First-principles data

PET-OMAD-S (machine-learned potential) predicts that Ga3BN4 in Cm (remark: doubtful: the cell and its end members may not have kept one structure) has an E_mix (ref. GaN and BN, both P63mc) of 239.5 meV per atom.

PET-OMat-S+D3(BJ) (machine-learned potential) predicts that AuSeCl in P-1 has a lowest q = 0 optical phonon frequency ν_opt (minus sign if imaginary) of 48.31 cm-1.

DFT (PBEsol) predicts that SrOF in C2/m (keeping the CaOF lattice) (remark: without LO-TO splitting) has a maximum zone-center phonon frequency (no LO-TO splitting) of 979 cm-1.

HSE06 hybrid DFT gives CdCu2SnTe3Se in Cm a calculated lowest direct band-gap energy E_dir of 0.675 eV.

DFT (PBEsol) predicts that Cs3F2Br in P-3m1 ((10-10) biaxial strain, ε = -1.5%) (remark: without LO-TO splitting) has a maximum zone-center phonon frequency (no LO-TO splitting) of 198 cm-1.

HSE03 predicts that Ba2Sb in I4/mmm has a calculated energy band gap of 0.00 eV.

In experiments on TiTe (P63/mmc), the volume is 20.34 Å³/atom (diffraction). DFT (PBEsol) gives TiTe in P-6m2 an atomic volume of 20.4 Å³/atom.

DFT (PBEsol) predicts that InB3P2As2 in P3m1 has a calculated energy band gap of 0.00 eV.

HSE06+D3(BJ) predicts that Al2HfN2 in R-3m has an atomic volume of 11.0 Å³/atom.

HSE06 hybrid DFT gives TaHf3O in Pm-3m (+1.5% [110] uniaxial strain) a lowest q = 0 optical phonon frequency ν_opt (minus sign if imaginary) of 109.5 cm-1.

r2SCAN meta-GGA predicts that Au4SnSiBi4 in Pm has a near-Fermi-level density of states (DOS, window half-width ≈ 0.2 eV) of 0.359 states/eV per atom.

DFT-LDA predicts that ScCsSSe in R3m has an atomic volume of 25.5 Å³/atom.

optB88-vdW gives Pb3SnC2Ge2 in Pmm2 ((001) biaxial strain, ε = +1.6%) a near-Fermi-level density of states (DOS, window half-width ≈ 0.2 eV) of 0.295 states/eV per atom.

DFT (PBEsol) gives Sn3ScLu2O6 in C2/m a ΔH_f of -2.49 eV per atom.

HSE06 hybrid DFT gives PbHfAlNaO6 in R3 a calculated energy band gap of 3.44 eV.

r2SCAN meta-GGA gives ordered Hg0.8Zn0.2S in I-4m2 a lowest q = 0 optical phonon frequency ν_opt (minus sign if imaginary) of 13.73 cm-1.